Computed values

| compound | space group | case | method | result | measured |
|---|---|---|---|---|---|
| Cd2Ta2O7 | Fd-3m | +4.5% biaxial strain in the (110) plane | GGA-PBEsol | atomic volume 13.5 Å³ per atom | unstrained Cd2Ta2O7 (Fd-3m): volume = 12.71 Å³/atom (diffraction) |
| α-MnTe | P63/mmc | -1% uniaxial strain along [1-100] | GGA-PBE | lattice constant a 4.059 Å; unit-cell edge length c 6.426 Å; D_calc 6.571 g cm⁻³; mean NN distance 2.838 Å; shortest Te–neighbor distance in the first coordination shell 2.838 Å; d_max from Te to its first coordination shell 2.852 Å | unstrained MnTe (hexagonal, P63/mmc): density = 6 g/cm³ (298 K); unstrained MnTe (α, NiAs type, P63/mmc): a = 4.143 Å (293 K) |
| ZrOS | P-4m2 | - | GGA-PBEsol | atomic volume 18.9 Å³ per atom | ZrOS (P213): volume = 15.40 Å³/atom (diffraction) |
| TiTa2W2Cr | C2/m | - | SevenNet-l3i5 (machine-learned potential) | formation energy from the elements -0.11 eV per atom | - |
| Ag3CuBr4 | R-3m | - | r²SCAN | calculated bandgap energy 0.52 eV | - |
| ordered In0.5Ga0.5P | Pmn21 | -1% uniaxial strain along [100] | GGA-PBEsol | electron effective mass m* 0.08 m₀ | In0.5Ga0.5P (alloy, F-43m): electron mass = 0.092 m_e (film, optically detected cyclotron resonance) |
| Bi1 O4 Sb1 | Cmmm | - | r²SCAN | formation energy from the elements -1.41 eV per atom | - |
| Mo1 Pb2 | P6222 | - | PET-OMat-S (machine-learned potential) | compression modulus 92 GPa | - |
| YGa2 | P6/mmm | - | GGA-PBE | atomic volume 21.2 Å³ per atom | volume = 21.10 Å³/atom (diffraction) |
| antiperovskite Ti3TlC | - | - | LDA | D(E) averaged from about 0.2 eV below to about 0.2 eV above EF 0.825 states/eV per atom | - |
| InGa3TeSe3 | P3m1 | - | PBE+D3(BJ) | lattice constant a 3.913 Å; unit-cell edge length c 16.33 Å; D_calc 5.280 g cm⁻³; mean NN distance 2.544 Å; shortest Te–neighbor distance in the first coordination shell 2.634 Å; d_max from Te to its first coordination shell 2.634 Å | - |
| TiNbAs2Cl2 | P2/m | - | r²SCAN | calculated bandgap energy 0.00 eV | - |